Simulation summary

1. orthorhombic Ta₂WSi₆ (space group C222): MACE-MPA-0 (machine-learned potential) compression modulus 277 GPa
2. rhombohedral CaNiO₂ (space group R3̄m): DFT (PBE) enthalpy of formation -1.71 eV atom⁻¹
3. hexagonal Zr₄Al₃C₆ (space group P6₃/mmc): DFT (r2SCAN) atomic volume 12.3 Å³/atom
4. BN, 2D slab, -1.2% uniaxial strain along the shortest lattice vector: DFT (LDA) softest optical mode frequency at q = 0 (negative if unstable) 816.7 cm⁻¹
5. Fe2NCl (space group P3m1): DFT (PBE) density of states N(E) averaged over approximately EF ± 0.2 eV 0.672 states/eV per atom, mean magnitude of the group velocity on the Fermi surface 2.304 10⁵ m/s, spin polarisation of the electronic states near the Fermi level -3.11 %, largest on-site spin moment 2.715 Bohr magnetons
6. double perovskite Ba₂ZnWO₆, -1.2% strain applied along the [110] axis: PET-MAD-S 1.6+D3(BJ) (machine-learned potential) atomic volume 13.2 Å³/atom; vs measured: unstrained Ba2ZnWO6 (Fm-3m): volume 13.37 Å³/atom (diffraction)
7. trigonal Mg₆S₄SeTe (space group P3m1): HSE06@PBE calculated bandgap energy 1.98 eV
8. trigonal PbGeCSe (space group P3m1), at the lattice parameters of PbSnCSe: DFT (LDA) mean magnitude of the group velocity on the Fermi surface 3.632 10⁵ m/s
9. Cd2SSe (space group P3m1): PBE+D4 softest optical mode frequency at q = 0 (negative if unstable) 30.50 cm⁻¹
10. dolomite CaMgC2O6 (space group R-3), -3.6% biaxial strain in the (0001) plane: r²SCAN+rVV10 atomic volume 10.2 Å³/atom; vs measured: unstrained CaMgC2O6 (R-3): volume 10.67 Å³/atom (297 K, diffraction)
11. tetragonal PtMn (space group P4/mmm): r²SCAN+rVV10 (remark: not the ground state) magnetic moment per atom 2.28 μB/atom
12. Ta3Si4As2 (space group C222): DFT (LDA) density of states N(E) averaged over approximately EF ± 0.2 eV 0.370 states/eV per atom
13. BiGe₂SbS₅, 2D slab, isotropic in-plane strain of +0.75%: DFT (PBEsol) (remark: doubtful) EA 5.12 eV
14. hexagonal MoReS₄ (space group P6̄m2): r²SCAN+rVV10 density of states N(E) averaged over approximately EF ± 0.2 eV 0.395 states/eV per atom, spin polarisation of the electronic states near the Fermi level 61.48 %, largest on-site spin moment 0.779 Bohr magnetons
15. greenockite (CdS): DFT (LDA) compression modulus 64 GPa; vs measured: bulk modulus 62 GPa
16. NaBiS2 (space group R-3m): PET-OMAD-S (machine-learned potential) atomic volume 23.5 Å³/atom
17. trigonal ZrTaSnS₆ (space group P3m1), at p = 4 GPa: DFT (PBE) calculated bandgap energy 0.00 eV
18. monoclinic ZnC₂Se₂ (space group Pc), at p = 2 GPa: DFT (PBEsol) lattice constant a 5.096 angstrom, b 4.388 angstrom, lattice parameter c 6.792 angstrom, density 5.626 g cm⁻³, mean nearest-neighbour distance 1.809 angstrom, minimum first-shell distance around Se 1.913 angstrom
19. Co6ZnGeC2 (space group P4/mmm), +0.8% biaxial strain in the (001) plane: DFT (PBEsol) (remark: doubtful) density of states N(E) averaged over approximately EF ± 0.2 eV 0.601 states/eV per atom
20. HfNbC2 (space group P4/mmm), +0.8% biaxial strain in the (100) plane: DFT (r2SCAN) calculated bandgap energy 0.00 eV
21. orthorhombic Au₂PbPAs (space group Amm2): DFT (PBE) density of states N(E) averaged over approximately EF ± 0.2 eV 0.356 states/eV per atom
22. orthorhombic In₃Ga₂PAs₄ (space group Imm2): optB88-vdW atomic volume 26.5 Å³/atom
23. ReSnTe4 (space group P3m1): vdW-DF-cx (remark: doubtful: it includes the strain energy of another functional's geometry) enthalpy of formation 0.21 eV atom⁻¹
24. LiAuSb (space group P-43m): DFT (LDA) atomic volume 20.9 Å³/atom
25. WSeS (space group P-6m2): HSE03 calculated direct band gap 1.838 eV; vs measured: WSeS (alloy, P63/mmc): optical gap 1.77 eV (1 layer, micro-photoluminescence peak)
26. trigonal In₄Se₃S (space group P3m1): PET-OMat-S+D3(BJ) (machine-learned potential) softest optical mode frequency at q = 0 (negative if unstable) 16.98 cm⁻¹
27. Mg3ZnO4 (space group R-3m), +1% uniaxial strain along [11-20]: MACE-MPA-0 (machine-learned potential) (remark: without LO-TO splitting) maximum zone-center phonon frequency (no LO-TO splitting) 575 cm⁻¹
28. Zn2BiNbN4 (space group Pm), +1.5% biaxial strain in the (010) plane: DFT (PBEsol) atomic volume 13.4 Å³/atom
29. orthorhombic La₂TiO₅, (010)-plane biaxial strain: -2%: DFT (PBEsol) calculated bandgap energy 3.50 eV
30. orthorhombic Mo₂TaNbO₈ (space group Cmm2), (001)-plane biaxial strain: -4.5%: DFT (PBEsol) calculated bandgap energy 0.00 eV
31. tetragonal Sr₂TiNbSe₆ (space group P4/mmm): LDA (VWN) (remark: doubtful) density of states N(E) averaged over approximately EF ± 0.2 eV 0.356 states/eV per atom
32. rhombohedral In₃GaP₃As (space group R3m), (0001)-plane biaxial strain: -1%: DFT (PBE) atomic volume 25.6 Å³/atom